Sr$_2$GeO$_2$S$_2$ in C2/m, on the lattice of Sr2SnO2S2 by r2SCAN → elastic Debye temperature 296.8 K
Ta$_2$Au$_3$ in I4/mmm, +1% uniaxial strain along [100] by r2SCAN → lattice constant c 20.46 Å, density 18.11 g/cm³, mean distance to the nearest neighbour 2.872 Å, shortest distance from Au to its first shell of neighbours 2.864 Å, longest distance from Au to its first shell of neighbours 2.998 Å, mean transverse strain -0.307 %
Nb4ZrFe5 in P4/mmm, at 6 GPa by HSE06 → net moment 0.64 μB/atom
cadmium sulphide (CdS) in P4$_2$/mnm by BEEF-vdW → volume 28.0 Å³/atom; vs expt.: CdS (F-43m): volume 24.81 Å³/atom (diffraction)
Li5Si in P-62m by HSE12s → density of states within about 0.2 eV of the Fermi level 0.248 states/eV per atom
CuS$_2$C$_2$O$_6$F$_6$ in P$\bar{1}$, -0.5% uniaxial strain along [010] by r²SCAN+D3(BJ) → longest distance from S to its first shell of neighbours 1.461 Å, mean transverse strain 0.098 %
V5Ga4 in I4/mmm, +2.25% biaxial strain in the (001) plane by MACE-MPA-0 (machine-learned potential) → energy relative to the unstrained cell 4.704 meV/atom, mean in-plane stress, positive in tension 2.335 GPa
ZnInBiTe in R3m by LDA → energy of formation -0.04 eV/atom